Calculated properties

Task: estimate the hybrid DFT (HSE06) result for SmVO3 (P21/c) (remark: 4f levels left out).
Answer: calculated lowest direct bandgap 2.79 eV

Q: What does r²SCAN+rVV10 give for NpLiCs2Cl6 (Fm-3m, No. 225)?
A: The calculated lowest direct bandgap is 1.86 eV.

Task: estimate the GW (G0W0@HSE06) result for CuGeAsS (R3m, No. 160).
Answer: calculated lowest direct bandgap 0.53 eV

Task: estimate the G0W0@r²SCAN, plus r²SCAN's shift by spin-orbit coupling result for CsVO3 (Pbcm) (on the r2SCAN structure).
Answer: calculated lowest direct bandgap 5.48 eV

Task: estimate the hybrid DFT (HSE06) result for CrHgF6 (P-1, No. 2).
Answer: calculated lowest direct bandgap 3.00 eV and calculated fundamental gap including spin–orbit effects 2.89 eV

Task: estimate the GW (G0W0@r²SCAN) result for RhAsS (Pca21, No. 29).
Answer: calculated lowest direct bandgap 2.05 eV, calculated fundamental gap including spin–orbit effects 1.62 eV and calculated direct gap Eg,dir with spin-orbit coupling included 2.04 eV
When RhAsS (phase not stated) is measured, the band gap is 1.2 eV.

Q: What does G0W0@HSE06 give for NiDySb (F-43m, No. 216) (at the r2SCAN geometry) (remark: 4f levels left out)?
A: The calculated lowest direct bandgap is 1.57 eV.

Q: What does GW (G0W0@r²SCAN) give for MoCu2O4 (Fddd, No. 70)?
A: The calculated lowest direct bandgap is 2.69 eV, the quasiparticle residue at the top of the valence band is 0.67, the Z_CBM is 0.72, the calculated fundamental gap including spin–orbit effects is 2.67 eV and the calculated direct gap Eg,dir with spin-orbit coupling included is 2.68 eV.

Q: What does G0W0@PBE give for zircon-type VLuO4 (I41/amd, No. 141) (at the r2SCAN geometry)?
A: The calculated lowest direct bandgap is 4.90 eV.
As measured, it has a band gap of 3.87 eV (luminescence excitation spectra).

Q: What does GW (G0W0@r²SCAN) give for RhSbP (P21/c)?
A: The calculated lowest direct bandgap is 0.70 eV, the calculated fundamental gap including spin–orbit effects is 0.61 eV and the calculated direct gap Eg,dir with spin-orbit coupling included is 0.65 eV.

Task: estimate the hybrid DFT (HSE06) result for SrYMnS4 (P-1).
Answer: calculated lowest direct bandgap 1.63 eV

Task: estimate the GW (G0W0@r²SCAN) result for La4Zr3O12 (P-1).
Answer: calculated lowest direct bandgap 5.92 eV, calculated fundamental gap including spin–orbit effects 5.82 eV and calculated direct gap Eg,dir with spin-orbit coupling included 5.92 eV